Simulation summary

PBE+D3(BJ) gives ordered PtS0.5SeTe0.5 (P3m1, trigonal) a bulk modulus B of 75 GPa.
PBE0@PBE predicts that an atomically thin sheet of ordered Sn0.5Ge0.5Se0.5Te0.5 (Pm, monoclinic) (1 ML) (remark: doubtful) has an electron affinity (EA) of 3.64 eV.
DFT-PBEsol gives TiGe2O6 (C2) an E_f of -2.08 eV per atom.
PBE+rVV10L+U predicts that a sheet of Cr2Br3Cl3 (remark: doubtful: it includes the strain energy of another functional's geometry) has a mixing enthalpy ΔH_mix with respect to CrBr3 and CrCl3 in the same 2D structure of 3.691 meV per atom.
HSE06@PBE predicts that C2PbSi (R3m, rhombohedral) has a calculated band-gap energy of 1.33 eV.
revPBE+D3(BJ) predicts that a neutral native silicon interstitial (Si_{i}) in ordered SrCuSi0.5Ge0.5 (Pmm2, orthorhombic) (24-atom supercell, elemental reference states) (remark: doubtful: it includes the strain energy of another functional's geometry) has an energy of formation of 0.48 eV.
DFT-r2SCAN predicts that C2CsKPt (P3m1, trigonal) (remark: doubtful: it includes the strain energy of another functional's geometry) has an energy of mixing ΔE_mix (reference states: Cs2PtC2 and K2PtC2, both in space group P-3m1) of 25.50 meV per atom.
WC predicts that the (010) surface of α-SnS (Pnma) (8.1 Å film) has a calculated direct band gap of 1.132 eV. As measured, bulk SnS (orthorhombic puckered-layer (Pmcn), Pnma) has a smallest direct gap of 1.28 eV (300 K, polarized reflection/transmission).
PBE+D3(BJ) predicts that Bi4Te5Se (R3m) has a calculated density of 7.895 g/cm^3, an average nearest-neighbor distance of 3.062 angstrom, a length of lattice vector a of 4.351 angstrom, a cell parameter along the c axis of 59.77 angstrom, a Te–neighbour distance averaged over the 3 closest atoms of 3.124 angstrom and a Se–neighbour distance averaged over the 3 closest atoms of 2.911 angstrom.
DFT (LDA) gives the (010) surface plane of AgMo4 (Fmmm, orthorhombic) (6.6 Å slab) an electron work function of 5.13 eV.
r2SCAN+D3(BJ) gives an atomically thin sheet of MoSSe (P3m1, trigonal) (5 monolayers) (remark: doubtful) an ionization potential (IP) of 3.83 eV.
DFT-PBE gives HfN4Si2 (Pm, monoclinic) a calculated density of 5.502 g/cm^3, an average nearest-neighbor distance of 1.785 angstrom, a length of lattice vector a of 7.946 angstrom, a lattice parameter b of 3.080 angstrom, a cell parameter along the c axis of 7.979 angstrom and a β (conventional cell) of 116.0 °.
DFT-PBEsol gives the (110) surface plane of CoFe2Rh (P4/mmm, tetragonal) (8.2 Å slab) an average nearest-neighbor distance of 2.429 angstrom, a film thickness (nucleus to nucleus) of 6.167 angstrom and a smallest interatomic separation of 2.339 angstrom.
HSEsol predicts that the (11-20) surface plane of wurtzite InSb (7.0 Å slab) has an ionization potential (IP) of 5.35 eV. In experiments on InSb (F-43m), the ionisation energy is 4.8 eV (sum of gap and electron affinity).
DFT-PBE predicts that a neutral arsenic monovacancy (V_{As}) (site 1 of 3) in ordered AlP0.4As0.6 (Cm, monoclinic) (30-atom supercell, elemental reference states) (remark: doubtful: it includes the strain energy of another functional's geometry) has an energy of formation of 3.76 eV.
rVV10 gives a sheet of MoReS3Se (Pm) (2 layers) (remark: doubtful) an electron work function of 4.40 eV.
HSE06@PBE predicts that PtP2SnSe6 (C2) has a calculated direct band gap of 1.312 eV.
EAM (force field) gives Fe2PtNi (Pmmm) a mean atomic volume of 11.8 A^3/atom.
DFT-PBEsol predicts that MoSi4Ti3 (Pm, monoclinic) has a DOS near E_F (about ±0.4 eV) of 0.585 states/eV per atom.
DFT-PBE gives a neutral hafnium monovacancy (V_{Hf}) (site 1 of 3) in ordered Hf1.5Zr0.5NbN3 (P3m1, trigonal) (cell size N_atoms = 36) an average nearest-neighbor outward relaxation at the defect site of 0.096 angstrom and a max. displacement of host atoms of 0.174 angstrom.
RPBE predicts that a substitutional iron impurity at the silicon site (Fe_{Si}) (6-fold site) in gamma-N4Si3 (Fd-3m, cubic) (16.7% Fe doping) has a net μ_spin per cell of 2 μ_B and a highest spin moment of any atom of 1.787 μ_B.
DFT-PBE predicts that Hf3N8Nb5 (Pmm2, orthorhombic) has a DOS near E_F (about ±0.4 eV) of 0.303 states/eV per atom.
DFT-PBEsol predicts that Bi2Pt (I4/mmm, tetragonal) has a length of lattice vector a of 3.389 angstrom, a cell parameter along the c axis of 12.72 angstrom, a calculated density of 13.94 g/cm^3, an average nearest-neighbor distance of 2.956 angstrom and a smallest interatomic separation of 2.956 angstrom. Measurements on Bi2Pt (pyrite, Pa-3) find a density of 13.526 g/cm³ (298 K).
DFT-PBEsol predicts that the (110) surface plane of AsGa3P2 (Cmc2_1, orthorhombic) (7.6 Å slab) has a γ_surf of 0.71 J/m^2.
DFT (LDA) predicts that the (001) surface of OsO2 (P42/mnm) (11.2 Å film) (remark: doubtful: it includes the strain energy of another functional's geometry) has a γ_surf of 2.50 J/m^2.
rev-vdW-DF2 predicts that Br substituting for Se in WMo3Se2Te6 (P-6m2) (1 in 6) (remark: doubtful) has a net μ_spin per cell of 0.358 μ_B and a highest spin moment of any atom of 0.079 μ_B.
BLYP gives a neutral tin monovacancy (V_{Sn}) in ordered Sn0.125Si0.375Ge0.5 (Amm2, orthorhombic) (32-atom supercell, elemental reference states) (remark: doubtful: it includes the strain energy of another functional's geometry) an energy of formation of 0.92 eV.
PET-OMat-S (machine-learned potential) gives AsGaInN (R3m, rhombohedral) (remark: without LO-TO splitting) a highest-frequency Γ mode without LO–TO splitting of 520 cm⁻¹.
DFT-PBEsol gives the (11-20) surface plane of CdGeN2 (P3m1, trigonal) (8.2 Å slab) a γ_surf of 0.74 J/m^2.
DFT-PBE predicts that Ag3LiMg2 (P-3m1, trigonal) has an E_f of -0.25 eV per atom.
HSE06@PBE predicts that the (100) surface of rutile HfO2 (P42/mnm) (9.7 Å film) has an ionization potential (IP) of 8.96 eV.
DFT-PBE predicts that the (010) surface plane of BBeLiO3 (P-1, triclinic) (7.9 Å slab) has an ionization potential (IP) of 5.67 eV.